DFT results

GaInZn, (001) thin film, about 12 Å thick (on the ordered crystal's own axes), with Al for the outermost Ga by PBEsol (remark: doubtful) → density of states within about 0.2 eV of the Fermi level 0.367 states/eV per atom
Al2ScSi2 (space group P-3m1, No. 164) by PBEsol → lowest optical phonon at the zone centre (negative if imaginary) 157.3 cm⁻¹
VCu2S4 (space group P-42m, No. 111), ultrathin sheet, 1 layer by r2SCAN → work function 6.2 eV
ordered In0.125Ga0.625Al0.25Sb (space group P1, No. 1) by HSE06 → calculated widest gap near the Fermi level 0.600 eV, calculated gap between filled and empty levels 0.600 eV
titanite-type CaGe2O5 (space group C2/c), P substituting for O (site 1 of 3), 1 in 20 by PBEsol → net spin moment of the cell 1 μB, largest spin moment on one atom 0.429 μB
AlAu2Hf3 (space group Fd-3m, No. 227), Ag_Au, 1 in 8 by r²SCAN+D3(BJ) → substitution energy 1.0 eV
Sn2Ni3(10-11) (space group R-3m, No. 166), 17.6 Å film by HSE06 (remark: doubtful: it includes the strain energy of another functional's geometry) → surface energy 1.3 J/m²
Sr3Pd4Bi2Sb2 (space group P-3m1), In substituting for Bi, 1 in 8 by HSE06 → substitution energy -0.4 eV
Ti5Si3 (space group P63/mcm), Lu substituting for Ti (8-fold site), 1 in 20 by PET-OMAD-S (machine-learned potential) → substitution energy 1.7 eV
AuBa2N(11-20) (space group R3m, No. 160), 4.0 Å film by PBEsol+D3(BJ) → calculated band gap 1.2 eV
Pt3Cu4Al (space group R3m), (11-20) surface, 4.1 Å film by PBEsol → work function 4.9 eV
IrTa(0 0 1) (space group Pmma, No. 51), 4.8 Å film by r2SCAN → mean distance to the nearest neighbour 2.657 Å, distance between the film's outermost nuclei 2.526 Å, shortest distance between two atoms 2.657 Å
VIr7 (space group Fm-3m), neutral O interstitial, 32-atom cell by HISS → density of states within about 0.4 eV of the Fermi level 0.514 states/eV per atom
Ag3Te (space group Pm-3m, No. 221), V_Ag^0, 32-atom cell by rev-vdW-DF2 → density of states within about 0.4 eV of the Fermi level 0.227 states/eV per atom
Hf2ZrS3Se3 (space group Cm) by B3PW91 → calculated band gap 1.7 eV
delafossite AgScO2(11-20), 6.4 Å film by optB88-vdW → ionization potential 5.2 eV
Cu4NiPt4 (space group I4/mmm, No. 139) by r2SCAN → volume 13 Å³ per atom
ordered K0.5Na0.5TlBr2 (space group P2/m, No. 10), In_Tl (site 1 of 2), 1 in 8 by PET-OMat-S (machine-learned potential) → substitution energy 0.4 eV
ordered Mg0.4Hg0.2Zn0.4Te(1 0 0) (space group Imm2, No. 44), 8.9 Å film by r2SCAN → calculated band gap 2.1 eV
AlZnMg6 (space group P-6m2, No. 187), Al_Zn^0, 48-atom cell, from the pure elements by HSE06 (remark: doubtful: it includes the strain energy of another functional's geometry) → defect formation energy 0.2 eV
Zn2Pt3La2 (space group P21/m, No. 11), Li_Zn, 1 in 8 by HSE06 → substitution energy 0.2 eV
ordered CdS0.2Te0.8(0 1 0) (space group Cm, No. 8), 4.5 Å film by LDA → ionization potential 5.7 eV
Ga3Pd2Ca (space group P6/mmm, No. 191), Y_Ca, 1 in 6 by r2SCAN → lattice constant a 5.376 Å, lattice constant c 4.219 Å, mean distance from the doped site to its 18 nearest neighbours 3.295 Å, change in volume per atom -0.409 %
rh-indium oxide by HSE06 → volume 13 Å³ per atom [expt.: volume 12.61 Å³/atom (diffraction)]
In3Se4 (space group R-3m, No. 166), Ca_In (3-fold site), 1 in 12 by PET-OMat-S (machine-learned potential) (remark: doubtful: it includes the strain energy of another functional's geometry) → substitution energy -2.4 eV
RhClI2 (space group C2/m, No. 12) by rVV10 → bulk modulus 23 GPa
MoTa5 (space group C2/m, No. 12) by MVS → density of states within about 0.2 eV of the Fermi level 0.990 states/eV per atom
MnZrGe2(1 0 1) (space group P4/nmm, No. 129), 10.4 Å film by r²SCAN+rVV10 → density of states within about 0.2 eV of the Fermi level 0.499 states/eV per atom, spin polarisation near the Fermi level 15.39 %, largest spin moment on one atom 3.971 μB
HfNb2Mo (space group P4/mmm), Cr substituting for Nb, 1 in 16 by r2SCAN → lattice constant a 3.239 Å, lattice constant c 6.905 Å, mean distance from the doped site to its 13 nearest neighbours 2.957 Å, change in volume per atom -1.216 %
Cu3InO2(0 1 0) (space group Cmce, No. 64), 11.0 Å film by r²SCAN+rVV10 → ionization potential 4.8 eV
Pb2Ge8SeS3Te6 (space group Cm) by r2SCAN → calculated band gap 0.6 eV
Mg2BrI3 (space group Pm), sheet, 2 layers by rVV10 → mean electron mass 0.30 electron masses